DFT results

1. AgP$_{2}$BiS$_{6}$ in P$\bar{1}$, No. 2, $\mathrm{Sb_{Bi}}$, sublattice concentration 1/4: DFT-HSE06 calculated width of the largest electronic gap close to E$_{F}$ 2.163 eV, calculated energy gap between occupied and unoccupied states 2.163 eV; vs expt.: undoped AgP2BiS6 (P-1): band gap 1.7 eV (powder, 295 K, diffuse reflectance)
2. Nb$_{2}$Rh$_{3}$Zn in P4/mmm, No. 123, neutral $\mathrm{V_{Zn}}$, simulation box of 24 atoms: DFT-r2SCAN average outward relaxation of the first-neighbor shell around the defect -0.037 Å, maximum displacement of a host atom from its unrelaxed position 0.117 Å
3. Co$_{2}$AuSn$_{4}$ in R$\bar{3}$m, No. 166: MACE-MPA-0 (machine-learned potential) lowest zone-center optical phonon frequency (negative if imaginary) 67.21 1/cm
4. rock-salt sodium chloride in Fm$\bar{3}$m, No. 225: PBEsol+D3(BJ) mean atomic volume 20.7 Å³/atom; vs expt.: volume 21.99 Å³/atom (293 K, diffraction)